First-principles data

Calculations on TiBr<sub>3</sub> [P6<sub>3</sub>/mcm, no. 193] with r2SCAN+rVV10 yield a volume of 29 Å³/atom. Experiment gives TiBr3 (R-3) a volume of 28.21 Å³/atom (diffraction).
With r2SCAN, we obtain for GeF4 [I4/mmm] (no spin) a volume of 12 Å³/atom. When GeF4 (I-43m) is measured, the volume is 16.50 Å³/atom (diffraction).
Calculations on KBiSe2 [R-3m] with r2SCAN+rVV10 yield a volume of 30 Å³/atom. In experiments on it, the volume is 30.22 Å³/atom (298 K, diffraction).
Calculations on AlCdGeN<sub>3</sub> [Cc, no. 9] with HSEsol yield a volume of 12 Å³/atom.
Calculations on AgBaF<sub>4</sub> [I4/mcm, no. 140] with r2SCAN+rVV10 yield a volume of 17 Å³/atom.
Calculations on SnHgCs<sub>2</sub>Po<sub>4</sub> [C2, no. 5] with r2SCAN+rVV10 yield a volume of 44 Å³/atom.
Calculations on CrBeB [Cmcm] with PBE yield a volume of 9 Å³/atom.
With PBE, we obtain for Hf<sub>2</sub>ThO<sub>6</sub> [P4<sub>2</sub>/mnm, no. 136] a volume of 14 Å³/atom.
Calculations on Sc2B3C9 [Pm] with PBE yield a volume of 9 Å³/atom.
Calculations on MgHfO3 [R-3] with r2SCANh yield a volume of 11 Å³/atom.
With r2SCAN+U, we obtain for FeNaO<sub>3</sub> [R-3, no. 148] a volume of 11 Å³/atom.
With r2SCAN+rVV10, we obtain for PbHfS3 [Pnma] a volume of 23 Å³/atom. In experiments on it, the volume is 23.40 Å³/atom (diffraction).
With r2SCAN, we obtain for AgB<sub>5</sub>S<sub>8</sub> [P-42m, no. 111] a volume of 15 Å³/atom.
Calculations on Be<sub>2</sub>PtIr [Fm-3m, no. 225] with PBE yield a volume of 11 Å³/atom.
With r2SCAN+U, we obtain for CuNiFe4O8 [C2/m] a volume of 10 Å³/atom.
Calculations on Co<sub>2</sub>ThAs<sub>2</sub> [P4/nmm, no. 129] with r2SCAN yield a volume of 16 Å³/atom.
Calculations on CdKP [P4/nmm, no. 129] with HSEsol yield a volume of 25 Å³/atom.
With r2SCAN, we obtain for NbLaBa<sub>2</sub>O<sub>6</sub> [Fm-3m, no. 225] a volume of 16 Å³/atom. As measured, NbLaBa2O6 (C2/m) has a volume of 15.61 Å³/atom (300 K, diffraction).
With r2SCAN, we obtain for Ba2RhNbO6 [Fm-3m] a volume of 13 Å³/atom.
Calculations on Zn<sub>5</sub>K<sub>3</sub>Cs<sub>2</sub>As<sub>5</sub> [P-6m2, no. 187] with r2SCAN+rVV10 yield a volume of 27 Å³/atom.
Calculations on ZrI2 [P31m] with r2SCAN+D3 yield a volume of 33 Å³/atom. As measured, ZrI2 (P21/m) has a volume of 31.61 Å³/atom (diffraction).
Calculations on GdNiSb [P63/mmc] with PBE yield a volume of 22 Å³/atom.
With r2SCAN+rVV10, we obtain for CuO [P4<sub>2</sub>/m, no. 84] a volume of 10 Å³/atom. As measured, CuO (C2/c) has a volume of 10.11 Å³/atom (diffraction).
With r2SCAN, we obtain for Y<sub>2</sub>LiB<sub>6</sub> [P2/m, no. 10] a volume of 11 Å³/atom.
With HSE06, we obtain for Ca<sub>2</sub>BaF<sub>6</sub> [Immm, no. 71] a volume of 16 Å³/atom.
With r2SCAN+rVV10, we obtain for AgGe<sub>3</sub>SbTe<sub>5</sub> [R3m, no. 160] a volume of 27 Å³/atom.
Calculations on HfNi2CdSb2 [R3m] with PBEsol yield a volume of 19 Å³/atom.
With r2SCAN+U, we obtain for CrOF<sub>2</sub> [I4<sub>1</sub>/amd, no. 141] a volume of 15 Å³/atom.
With r2SCAN+U, we obtain for Tc<sub>2</sub>NiMgO<sub>6</sub> [R3, no. 146] a volume of 11 Å³/atom.
With PBE, we obtain for BaBeAs2 [Imm2] a volume of 23 Å³/atom.
With r2SCAN, we obtain for Sr2Cr2N5 [C2/c] a volume of 14 Å³/atom.
With r2SCAN+rVV10, we obtain for NbVO3F3 [C2] a volume of 17 Å³/atom.